Q: What does r²SCAN give for RuRh₂Ga₃ (101) (space group P4/mmm) (t_film = 8.5 Å)?
A: The N(E) within ~0.2 eV of E_F is 0.465 states/eV per atom.

Q: What does LDA give for V_{N}⁰ (site 4 of 5) in ordered In₀.₅Ga₀.₅N (space group Amm2) (32-atom simulation cell)?
A: The theoretical maximum bandgap in the neighbourhood of the Fermi energy is 1.205 eV and the theoretical E_gap (HOMO-LUMO) is 0.000 eV.
Experiment gives In0.5Ga0.5N (alloy, wurtzite, P63mc) a band gap of 1.75 eV (film, 295 K, optical absorption).

Q: What does r²SCAN give for GaAlPAs (112̄0) (space group P3m1) (t_film = 5.9 Å)?
A: The ionization potential is 5.75 eV.

Q: What does r²SCAN give for the (100) surface of CaAuBi2 (space group I4/mmm) (11.7 Å film)?
A: The electron work function is 4.10 eV.